When K2InGaS4 (space group I-4) is calculated with r2SCAN meta-GGA, the formation energy is -1.18 eV atom⁻¹.
We ran rev-vdW-DF2 on Cu2 S4 V1 (space group P4̄2m, #111) and found that its formation energy is -0.65 eV atom⁻¹.
We ran DFT-LDA on Br2 Cl2 Cs1 O1 Ta1 (space group C2, #5) (remark: doubtful: it includes the strain energy of another functional's geometry) and found that its formation energy is -1.99 eV atom⁻¹.
We ran DFT-LDA on Mg6 S2 Se1 Te3 (space group P1, #1) and found that its formation energy is -1.12 eV atom⁻¹.
When Au2 Ge2 La1 (space group I4/mmm, #139) is calculated with DFT (PBEsol), the formation energy is -0.65 eV atom⁻¹.
We ran AM05 on Ni1 Si1 Zn1 (space group P4₂/mmc, #131) and found that its formation energy is -0.19 eV atom⁻¹.
As measured, Li1 Si1 (I41/a) has a formation enthalpy of -36.61 kJ/mol (powder, 298 K). When Li1 Si1 (space group P3m1, #156) is calculated with vdW-DF-cx, the formation energy is -0.07 eV atom⁻¹.
When Li6Ag2B (space group Fm-3m) is calculated with HSE06 hybrid DFT (remark: doubtful: it includes the strain energy of another functional's geometry), the formation energy is 0.23 eV atom⁻¹.
When Ag1 F5 O1 Rb2 Zr1 (space group I4mm, #107) is calculated with AM05, the formation energy is -2.81 eV atom⁻¹.
We ran r2SCAN+SOC on B2 Ge3 P2 Si1 (space group C2, #5) (remark: doubtful: it includes the strain energy of another functional's geometry) and found that its formation energy is -0.07 eV atom⁻¹.
When Al1 Au1 S2 (space group I4/mcm, #140) is calculated with r2SCAN meta-GGA, the formation energy is -0.66 eV atom⁻¹.
When InAl6Sb3As4 (space group C2/m) is calculated with r2SCAN meta-GGA, the formation energy is -0.12 eV atom⁻¹.
When Co9 Mo1 V2 (space group P3̄m1, #164) is calculated with DFT (PBEsol), the formation energy is -0.16 eV atom⁻¹.
When Hf1 S4 Sr2 (space group I4/mmm, #139) is calculated with DFT (PBEsol), the formation energy is -1.87 eV atom⁻¹.
When C1 Ge1 Hf2 (space group R3m, #160) is calculated with DFT-LDA, the formation energy is -0.89 eV atom⁻¹.
When As3AlN3Sb (space group Cm) is calculated with DFT (PBEsol), the formation energy is 0.22 eV atom⁻¹.
When Hg4Br5ClI2 (space group Fmm2) is calculated with PBEsol+D3(BJ) (remark: doubtful: it includes the strain energy of another functional's geometry), the formation energy is -0.68 eV atom⁻¹.
We ran DFT (PBEsol) on O2 Rb1 Rh1 (space group R3̄m, #166) and found that its formation energy is -1.06 eV atom⁻¹.
When Ca1 S2 Sn1 (space group P4/mmm, #123) is calculated with RPA@r2SCAN (remark: doubtful: it includes the strain energy of another functional's geometry), the formation energy is -1.49 eV atom⁻¹.
We ran AM05 on Cr1 Nb3 Ru4 (space group Im3̄m, #229) and found that its formation energy is -0.10 eV atom⁻¹.
We ran DFT (PBEsol) on Co1 Lu2 Ni3 (space group R3̄m, #166) and found that its formation energy is -0.43 eV atom⁻¹.
We ran DFT (PBEsol) on TiNb2Ru3 (space group P4/mmm) and found that its formation energy is -0.37 eV atom⁻¹.
We ran DFT-LDA on Al1 Cu2 In1 Se2 Te2 (space group P1, #1) and found that its formation energy is -0.39 eV atom⁻¹.
When L12 CrPd₃ (space group Pm3̄m, #221) is calculated with HSE06 hybrid DFT (remark: doubtful), the formation energy is -0.25 eV atom⁻¹.